{"formula": "Ta2W2Mo3", "sg": "C2/m", "case": "-1.6% biaxial strain in the (001) plane", "xc": "DFT-r2SCAN", "calculated electronic band gap [eV]": 0.00}
{"formula": "SnPtTe4", "sg": "P2/m", "case": "+2% strain along [010], no Poisson relaxation", "xc": "PBE+D3(BJ)", "calculated electronic band gap [eV]": 0.00}
{"formula": "Zn3S2Te", "sg": "P3m1", "xc": "HSEsol", "calculated electronic band gap [eV]": 1.26}
{"formula": "In2Ga3N2As3", "sg": "Imm2", "case": "-0.5% uniaxial strain along [100]", "xc": "DFT-PBE", "calculated electronic band gap [eV]": 0.00}
{"formula": "La2Co2O3Se2", "sg": "I4/mmm", "case": "spins ferromagnetic", "xc": "rSCAN", "calculated electronic band gap [eV]": 0.00, "expt.": "La2Co2O3Se2 (I4/mmm): optical gap = 1.4 eV (powder, absorption onset)"}
{"formula": "BaPbZr2O6", "sg": "P4/mmm", "xc": "LAK", "calculated electronic band gap [eV]": 3.78}
{"formula": "AuAlO2", "sg": "I4mm", "case": "at 8 GPa", "xc": "DFT-HSE06", "calculated electronic band gap [eV]": 0.00}
{"formula": "Ca2PbSnO6", "sg": "Pmm2", "xc": "WC", "calculated electronic band gap [eV]": 0.25}
{"formula": "TaPtS2Se2", "sg": "P-3m1", "case": "+1% equibiaxial strain in (0001), other strain components zero", "xc": "DFT (LDA)", "calculated electronic band gap [eV]": 0.00}
{"formula": "InGaN2", "sg": "P3m1", "case": "(10-10) in-plane biaxial strain of +0.5%", "xc": "HSE06@PBE", "calculated electronic band gap [eV]": 1.10, "expt.": "In0.5Ga0.5N (alloy, wurtzite, P63mc): band gap = 1.75 eV (film, 295 K, optical absorption)"}
{"formula": "α-Co2Si", "case": "ferromagnetic configuration", "xc": "RPBE", "calculated electronic band gap [eV]": 0.00, "expt.": "Co2Si (Pnma): band gap = 0 eV (metallic, no gap)"}
{"formula": "ZrSi5N8", "sg": "Pm", "case": "-1.6% biaxial strain in the (100) plane", "xc": "HSE06@PBE", "calculated electronic band gap [eV]": 3.97}